Task: estimate the HSE06 result for Hg3BeTe4 [I-42m].
Answer: calculated smallest direct band-gap energy Eg,dir 0.79 eV

Q: What does r2SCAN, quasi-harmonic to first order give for Sc2Ti2N3 [C2/m]?
A: The mean linear thermal expansion coefficient at room temperature from r2SCAN is 6.5 ppm/K, the linear thermal expansivity α averaged from 300 K to 1000 K using the r2SCAN meta-GGA is 8.0 ppm/K, the thermodynamic Gruneisen parameter γth at room temperature from the r2SCAN meta-GGA is 1.36 and the r2SCAN thermal pressure coefficient at room temperature is 3.59 MPa/K.

Task: estimate the r2SCAN+rVV10 result for the (100) facet of Ag2Te3 (silver telluride) [Fdd2, #43].
Answer: work function φ 4.9 eV

Q: What does r²SCAN give for SrCaZn3 [Cmcm]?
A: The resistivity ρ at 300 K is 28 μΩ cm.

Q: What does r2SCAN+rVV10 give for Al2BiP (aluminum bismuth phosphide) [I-42d, #122]?
A: The mean atomic volume is 25 Å³/atom.

In the lab, MgO6Sr2W (I4/m) shows an optical gap of 3.6 eV (at room temperature, from the onset of optical absorption).
Q: What does r2SCAN+U give for tetragonal MgO6Sr2W?
A: The calculated smallest direct band-gap energy Eg,dir is 3.58 eV.

Q: What does r²SCAN give for the (101) surface of Al2GeTe [I-42d] (remark: may be polar)?
A: The surface energy σ is 0.8 J/m².

Q: What does r²SCAN give for intermetallic Co2Ni4Cu [R-3m, #166]?
A: The bulk modulus is 211 GPa.

Task: estimate the r²SCAN result for intermetallic MnFe5Al6(001) surface [Cmmm, #65].
Answer: surface energy σ 2.4 J/m²

Task: estimate the r2SCAN+rVV10 result for AlO3Sb [R-3, #148].
Answer: crystal density 4.70 g cm⁻³, E_compound − E_competing phases 1 meV per atom and cohesive energy (E_coh) 5.43 eV/atom

Task: estimate the PBE0 result for K2Ga4O7 (potassium gallium oxide) [P-31m, #162].
Answer: E_form -1.9 eV/atom

Q: What does r2SCAN+rVV10 give for As4CdGa4S [R3m, #160]?
A: The bulk modulus is 72 GPa.

Task: estimate the r²SCAN result for Ca2IP [R-3m, #166].
Answer: net magnetic moment μ 0.0 μB/atom

Task: estimate the r²SCAN result for chalcopyrite AlCuSe2 (temperature: 300, carriers: holes, doping: 19).
Answer: p-type power factor anisotropy at room temperature (AMSET, best-axis peak over worst-axis value at the same doping) 1.1, dimensionless figure of merit at room temperature, optimized over hole concentration, for an assumed phonon thermal conductivity 0.26, hole deformation potential 0.9 eV, high-frequency dielectric constant used as input to AMSET 7.0 and static relative permittivity supplied to AMSET 8.9

Task: estimate the r²SCAN result for MgZr4N5 (magnesium zirconium nitride) [R-3m, #166].
Answer: crystal density 6.45 g cm⁻³, E_compound − E_competing phases 42 meV per atom, cohesive energy (E_coh) 6.64 eV/atom and electronic density of states at the Fermi level N(EF) 0.25 per eV per atom

Experimentally, KPrTe2 (R-3m) has a volume of 37.21 Å³/atom (diffraction).
Task: estimate the r²SCAN result for KPrTe2 (potassium praseodymium telluride) [R-3m, #166].
Answer: mean atomic volume 38 Å³/atom

Q: What does phonons alone in PBEsol, with the spins held in order, at 300 K give for intermetallic WCo7 [P-6m2, #187]?
A: The mean free path of conduction electrons at room temperature limited by lattice vibrations alone is 6.9 nm and the ρph(300 K) is 26.73 μΩ cm.

Task: estimate the r²SCAN result for FeCo3Ge (iron cobalt germanide) [Cmcm, #63].
Answer: net magnetic moment μ 1.5 μB/atom

Task: estimate the r²SCAN result for Zr8SnSi7 [P-1].
Answer: mean atomic volume 18 Å³/atom

Task: estimate the r2SCAN+rVV10 result for K5AuI4 (potassium gold iodide) [I4/mmm, #139].
Answer: crystal density 3.58 g cm⁻³, E_compound − E_competing phases 34 meV per atom and cohesive energy (E_coh) 2.80 eV/atom

Task: estimate the r²SCAN result for Li2MnCrO4 (lithium manganese chromium oxide) [C2/m, #12].
Answer: bulk modulus 115 GPa

Q: What does r²SCAN give for the (11-20) facet of SrNi3Ge2 (strontium nickel germanide) [P63/mmc, #194] (ISPIN = 1)?
A: The work function φ is 3.7 eV.

Q: What does r2SCAN+rVV10 give for the (010) surface of Ba2Bi3 [Immm]?
A: The surface energy σ is 0.5 J/m².

Task: estimate the r2SCAN+rVV10 result for chalcopyrite As2CdSn [I-42d, #122] (temperature: 600).
Answer: four-phonon contribution to the total scattering rate of heat-carrying phonons at 600 K (BTE, r2SCAN) 31.8 % and MFP below which phonons contribute 50% of κ_lat at 600 K (r²SCAN, BTE) 93.2 nm